O<sub>5</sub>PV (P4/nmm) | HSE06+D3 | mean atomic volume 11.8 Å^3/atom; vs experiment: O5PV (Pnma): volume 11.87 Å³/atom (diffraction)
Ag2HgSnSe4 (Pmn21), +3% uniaxial strain along [010] | PBEsol | mean atomic volume 27.6 Å^3/atom; vs experiment: unstrained Ag2HgSnSe4 (Pmn21): volume 27.13 Å³/atom (diffraction)
GaAsAl4N2P4 (Cm), on the lattice of InGaAl4N2P4 | SCAN+rVV10 | calculated band gap 0.67 eV
Cu<sub>3</sub>NiO<sub>6</sub> (Cmmm) | vdW-DF | electronic density of states near the Fermi level (within about 0.2 eV) 0.724 states/eV per atom | near-E<sub>F</sub> spin polarization 9.61 % | largest local magnetic moment (spin contribution) 0.787 Bohr magnetons
Hf<sub>3</sub>Rh<sub>4</sub>Si<sub>4</sub>Ti (Pm) | PBEsol | enthalpy of formation -1.09 eV/atom
AlNbO<sub>6</sub>Sn<sub>2</sub> (Amm2) | PBEsol | mean atomic volume 12.3 Å^3/atom
L12 FePt3 (Pm-3m), at 10 GPa | PBEsol (remark: not the ground state) | mean atomic volume 13.9 Å^3/atom; vs experiment: FePt3 (Pm-3m) at ambient pressure: volume 14.42 Å³/atom (diffraction)
Al<sub>3</sub>As<sub>3</sub>Ga<sub>3</sub>PSb<sub>2</sub> (Cm), uniaxial strain ∥ [100]: -1.5% | HSE06 | electron effective mass 0.25 mₑ